DFT results

crystal & symmetry & functional & result & measured \\
\hline
RbNa$_{2}$CuO$_{2}$ & I4mm, tetragonal & r2SCAN meta-GGA & hole mass (in the ab plane) 8.9 m_e; hole mass (along c) 1.8 m_e & - \\
TcOCl$_{2}$ & C2/m, monoclinic & r2SCAN+rVV10 & nearest neighbours (Tc–O) 1.84 Å; nearest neighbours (Tc–Cl) 2.40 Å & - \\
SrBi$_{2}$O$_{4}$ & C2/m, monoclinic & r2SCAN+rVV10 & hole density of states mass 4.6 m_e; effective density of valence states at 300 K 2.5e+20 per cm³; distance to the next valence band 0.16 eV & - \\
KNiPuS$_{3}$ & Cmcm, orthorhombic & r2SCAN meta-GGA & field gradient Vzz (K) -0.50 ×10²¹ V/m²; field gradient's asymmetry (K) 0.48; quadrupole coupling size (K) 0.723 MHz; highest NQR line (K) 0.375 MHz; field gradient Vzz (Ni) -11.0 ×10²¹ V/m²; field gradient's asymmetry (Ni) 0.33 & - \\
Y$_{2}$MgPtO$_{6}$ & R3, rhombohedral & r2SCAN meta-GGA & elastic constant (C15) 11.8 GPa & - \\
CrO(PO$_{4}$) & P$\bar{1}$, triclinic & r2SCAN+U shifted to the HSE06 gap & onset of direct absorption at 1 per μm 3.44 eV; calculated onset above band gap 0.03 eV; onset of direct absorption at 10 per μm 3.97 eV; direct absorption at 589 nm 0.00 per μm; efficiency of an ideal solar cell 0.5 μm thick by direct absorption 1.4 % & - \\
La$_{2}$CrNi$_{3}$As$_{4}$ & P$\bar{4}$m2, tetragonal & r2SCAN meta-GGA & states at the Fermi level per eV per atom of its element (La 5d) 0.27; states at the Fermi level per eV per atom of its element (La 4f) 0.072; states at the Fermi level per eV per atom of its element (Cr 3d) 0.66; states at the Fermi level per eV per atom of its element (Ni 3d) 0.51; states at the Fermi level per eV per atom of its element (As 4s) 0.029; states at the Fermi level per eV per atom of its element (As 4p) 0.23 & - \\
BiAuF$_{6}$ & P4$_{1}$2$_{1}$2, tetragonal & r2SCAN shifted to the HSE06 gap & refractive index at 589 nm (across c) 1.75; refractive index at 589 nm (along c) 1.86 & - \\
Ti$_{2}$NbAuN & P4/mmm, tetragonal & r2SCAN meta-GGA & interband ε2 (3 eV) 11; interband ε2 (5 eV) 6.4 & - \\
SnWO$_{4}$ & Pnna, orthorhombic & r2SCAN meta-GGA & shear modulus 43.7 GPa; Young's modulus 111 GPa; Poisson ratio 0.27; density 7.36 g/cm³; hydrostatic bulk modulus 81.5 GPa; universal anisotropy index 0.63 & bulk modulus = 73.6 GPa (synchrotron powder XRD in a diamond-anvil cell) \\
CrCmPoO$_{6}$ & P$\bar{3}$1c, trigonal & r2SCAN meta-GGA & mean Bader charge (Cr) 1.95 e; mean Bader charge (Cm) 2.27 e; mean Bader charge (Po) 2.83 e; mean Bader charge (O) -1.18 e & - \\
LiCu$_{3}$MnSe$_{4}$ & P$\bar{4}$3m, cubic & r2SCAN meta-GGA & site moments (Cu) -0.16 μB; site moments (Mn) 3.64 μB; site moments (Se) -0.08 μB & - \\
α-CrPO$_{4}$ & - & r2SCAN+U & elastic constant (C11) 221 GPa; elastic constant (C12) 59.3 GPa; elastic constant (C13) 52.0 GPa; elastic constant (C22) 263 GPa; elastic constant (C23) 45.2 GPa; elastic constant (C33) 297 GPa & - \\
AgVCl$_{5}$ & C2/c, monoclinic & r2SCAN+U+rVV10 & nearest neighbours (V–Cl) 2.13 Å; nearest neighbours (Ag–Cl) 2.37 Å & - \\
La$_{2}$Ni$_{5}$Ir$_{5}$ & Pmmm, orthorhombic & r2SCAN meta-GGA & electrons per atom (filled shells, La 5d) 2.3; band centre from the Fermi level (filled shells, La 5d) -2.97 eV; electrons per atom (filled shells, La 4f) 0.2; band centre from the Fermi level (filled shells, La 4f) -1.85 eV; electrons per atom (filled shells, Ni 3d) 8.8; band centre from the Fermi level (filled shells, Ni 3d) -1.82 eV & - \\
SbAsTe$_{3}$ & C2/m, monoclinic & GW (G0W0 from HSE06) & calculated least direct gap 0.67 eV; quasiparticle weight at valence top 0.77; quasiparticle weight at conduction bottom 0.78; calculated band gap with spin-orbit coupling 0.46 eV; calculated least direct gap with spin-orbit coupling 0.55 eV & - \\